Computed values

crystal, symmetry, system, method, result, lab value
WS2, P-6m2, at 3 GPa, mTASK, hole effective mass (harmonic mean over directions) 0.787 m_0, "WS2 (single layer, P63/mmc): hole mass 0.4 m_e (monolayer, film, 110 K, ARPES)"
LiAlSe2 (lithium aluminum selenide), I-42d, -, HSE12, calculated band gap E_g 4.28 eV, "LiAlSe2 (Pna21): band gap 3.6 eV (powder, optical band gap)"
Nb2Co7, C2/m, -, DFT (PBEsol), formation energy per atom -0.14 eV atom⁻¹, -
Mn8Ge, I4/mmm, -, DFT (PBEsol), formation energy per atom -0.06 eV atom⁻¹, -
RbNdO2, R-3m, -, SevenNet-l3i5 (machine-learned potential), average volume per atom 19.3 A^3/atom, volume 18.70 Å³/atom (diffraction)
Hg2Zn5S7, I-4m2, -, DFT (PBEsol), wavenumber of the lowest-lying optical phonon at the Brillouin zone centre (negative if imaginary) 16.54 cm⁻¹, -
SnSiO3, P2/c, -, DD-RSH-CAM, calculated band gap E_g 4.25 eV, -
Ca4P2ClI, R-3m, -, DFT (PBEsol), average volume per atom 26.6 A^3/atom, -
ZrTaNi2Ge4, P4mm, -, r2SCAN meta-GGA, formation energy per atom -0.43 eV atom⁻¹, -
Co2Ni3Pt5Cu6, P1, P1 order with 47% unlike pairs, r2SCAN meta-GGA, average volume per atom 12.7 A^3/atom, -
Mg2Hg2ZnTe5, R3m, -, HSE06 hybrid DFT, formation energy per atom -0.63 eV atom⁻¹, -
Zn2Mg3S4Se, R3m, -, SevenNet-0 (machine-learned potential), wavenumber of the lowest-lying optical phonon at the Brillouin zone centre (negative if imaginary) 46.04 cm⁻¹, -